[GGA-PBE] Ni₃Pt₃CoMn (space group P4̄m2): volume = 13.2 Å³/atom
[RPBE] ZnMgSiGeO₆ (space group R3) (remark: doubtful): reciprocal of the direction-averaged inverse hole effective mass = 3.123 m₀
[DFT-LDA] C15 HfV2 (space group Fd-3m): density of electronic states g(E) within roughly 0.2 eV on either side of the Fermi level = 1.873 states/eV per atom
[PET-OMat-S (machine-learned potential)] akimotoite (MgSiO₃): c44 = 93.45 GPa, Poisson's ratio νH in the Hill approximation = 0.240, polycrystalline longitudinal sound velocity = 9.701 km s⁻¹, transverse elastic wave velocity in the polycrystal = 5.674 km s⁻¹, Debye characteristic temperature from elastic data = 898.1 K; vs experiment: C44 = 104 GPa (single crystal, Brillouin spectroscopy at room conditions), Poisson's ratio = 0.24 (akimotoite), longitudinal speed of sound = 10.11 km/s (ilmenite, 298 K, isotropic aggregate (VRH)), transverse speed of sound = 5.89 km/s (akimotoite), Debye temperature = 943 K (from elastic constants, from the density and sound velocities measured by Weidner and Ito)
[GGA-PBEsol] CaLi₂SiO₄ (space group P3₁21), ε_[0001] = +2.4%, uniaxial: cell parameter a = 4.901 Å, unit-cell parameter c = 12.38 Å, density ρ = 2.825 g/cm^3, average nearest-neighbour interatomic distance = 1.805 Å, minimum distance from Li to its nearest neighbors = 1.889 Å, largest Li–ligand distance in the first coordination shell = 1.957 Å
[PBE+U] Ni₃YB₄O₁₂ (space group R32): cell parameter a = 9.542 Å, unit-cell parameter c = 7.697 Å
[r²SCAN] Zr₂Hf₄SiGeO₁₆ (space group P4̄m2): density ρ = 7.128 g/cm^3, average nearest-neighbour interatomic distance = 1.862 Å, cell parameter a = 6.705 Å, unit-cell parameter c = 6.494 Å, Zr-site bond length averaged over the 4 nearest neighbours = 1.934 Å
[PET-OMat-S (machine-learned potential)] Sn₂SbVO₆ (space group Amm2): minimum optical phonon frequency ω_min at the Γ point (imaginary modes negative) = -118.1 1/cm
[revTPSS] Ni₂NBr (space group P4̄m2) (remark: doubtful: it includes the strain energy of another functional's geometry): ΔEf = 0.39 eV/atom
[GGA-PBE] GeSn4C (space group P3m1): density of electronic states g(E) within roughly 0.2 eV on either side of the Fermi level = 0.324 states/eV per atom
[GGA-PBEsol] ZrPbO₃ (space group P4mm), keeping the PbTiO₃ lattice (remark: without LO-TO splitting): maximum zone-center phonon frequency (no LO-TO splitting) = 728 1/cm
[PET-OMAD-S (machine-learned potential)] sulvanite-type TaCu₃Te₄: G_Hill = 18.74 GPa, Hill-averaged Young's modulus = 47.15 GPa, c11 = 57.12 GPa, c12 = 20.13 GPa, c44 = 18.91 GPa, Poisson's ratio νH in the Hill approximation = 0.258
[GGA-PBE] Al₃InSb₄ (space group Amm2): cell parameter a = 4.476 Å, b-axis length = 8.958 Å, unit-cell parameter c = 12.64 Å, density ρ = 4.475 g/cm^3, average nearest-neighbour interatomic distance = 2.715 Å, minimum distance from Sb to its nearest neighbors = 2.681 Å
[GGA-PBEsol] InGaAlP3 (space group Imm2): density ρ = 3.851 g/cm^3, average nearest-neighbour interatomic distance = 2.398 Å, cell parameter a = 3.948 Å, b-axis length = 3.956 Å, unit-cell parameter c = 16.81 Å, P-site bond length averaged over the 4 nearest neighbours = 2.424 Å
[PET-OMat-S+D3(BJ) (machine-learned potential)] NaRuO2 (space group R-3m), -4.5% uniaxial strain along [0001]: volume = 10.5 Å³/atom; vs experiment: unstrained NaRuO2 (R-3m): volume = 10.84 Å³/atom (diffraction)
[GW (G0W0@PBE)] tausonite (TiSrO₃), ε_[111] = +1.5%, uniaxial: theoretical min. direct gap = 3.472 eV; vs experiment: unstrained TiSrO3 (cubic perovskite, Pm-3m): smallest direct gap = 3.75 eV